DFT results

zinc germanium phosphide (ZnGeP₂) in C2 by GGA-PBEsol → bulk elastic modulus 84 GPa [experiment: ZnGeP2 (I-42d): bulk modulus 79 GPa (energy-dispersive x-ray diffraction in a diamond anvil cell)]
Sc₂FePt in P4/mmm by GGA-PBEsol → bulk elastic modulus 145 GPa
Cs₂AgF₅ in P4/mmm by SevenNet-l3i5 (machine-learned potential) (remark: doubtful: it relaxed to a cell whose proportions differ from the given one's by over 8%) → bulk elastic modulus 15 GPa
Mg₂ZnHgSe₄ in Cm by r²SCAN → bulk elastic modulus 53 GPa
Y₂PdGa₂ in C2/m by GGA-PBEsol → bulk elastic modulus 89 GPa
Mg4ZrTi3O12 in P-1 by MACE-MPA-0 (machine-learned potential) → bulk elastic modulus 176 GPa
Ta10IrPd in P-1 by r²SCAN → bulk elastic modulus 223 GPa
FeCo5Ni2 in I4/mmm by EAM (force field) → bulk elastic modulus 171 GPa
GaAlSeS in P-3m1 by rVV10 → bulk elastic modulus 33 GPa
Zr₇TiSi₄ in Amm2 by PET-OMat-S (machine-learned potential) → bulk elastic modulus 123 GPa
HfZrCoNi in Amm2 by PET-OMat-S (machine-learned potential) → bulk elastic modulus 147 GPa
FrLuS₂ in P6₃/mmc by GGA-PBEsol → bulk elastic modulus 48 GPa
TiAu₃Zn₃ in R3̄ by MACE-MPA-0 (machine-learned potential) → bulk elastic modulus 99 GPa
LaAg3Al in I4mm by GGA-PBEsol → bulk elastic modulus 80 GPa
Rb₂NaP in P6₃/mmc by GGA-PBEsol → bulk elastic modulus 16 GPa
Zn₂Ge₃O₈ in C2/m by rigid-ion Morse (force field) → bulk elastic modulus 165 GPa
VCo₂NiSi₅ in Imm2 by SevenNet-0 (machine-learned potential) → bulk elastic modulus 173 GPa
Y₅PtS₄ in I4/mmm by SevenNet-l3i5 (machine-learned potential) → bulk elastic modulus 90 GPa
Hf3Zr3MnSn2 in P-62m by MACE-MPA-0 (machine-learned potential) → bulk elastic modulus 99 GPa
Sc₂InGaO₆ in R3̄ by MACE-MPA-0+D3(BJ) (machine-learned potential) → bulk elastic modulus 139 GPa
Ta₄Pt₅Zn in P4/mmm by GGA-PBEsol → bulk elastic modulus 251 GPa
TiSb₃P in Pm by r²SCAN → bulk elastic modulus 65 GPa
MgHgZnCdS4 in Pm by MACE-MPA-0 (machine-learned potential) → bulk elastic modulus 55 GPa
Tl2Pb2Se3 in C2/m by PET-MAD-S 1.6 (machine-learned potential) → bulk elastic modulus 19 GPa
wurtzite indium arsenide by GGA-PBEsol → bulk elastic modulus 56 GPa [experiment: InAs (F-43m): bulk modulus 58 GPa (300 K)]
Zn4STeSe2 in Pm by SevenNet-l3i5 (machine-learned potential) → bulk elastic modulus 56 GPa
SnSbTe₃ in P2₁/m by rVV10 → bulk elastic modulus 33 GPa
Y₆AsSb₅ in C2/m by MACE-MPA-0 (machine-learned potential) → bulk elastic modulus 60 GPa
Ru₅AuGa₆ in Immm by GGA-PBEsol → bulk elastic modulus 211 GPa
RhPdBi4 in P4/mmm by PET-OMat-S (machine-learned potential) → bulk elastic modulus 85 GPa
AgAu₇Sn₈Sb₈ in P1 by PET-MAD-S 1.6 (machine-learned potential) → bulk elastic modulus 78 GPa
Mo2AsP2 in Cm by PET-OMat-S (machine-learned potential) → bulk elastic modulus 117 GPa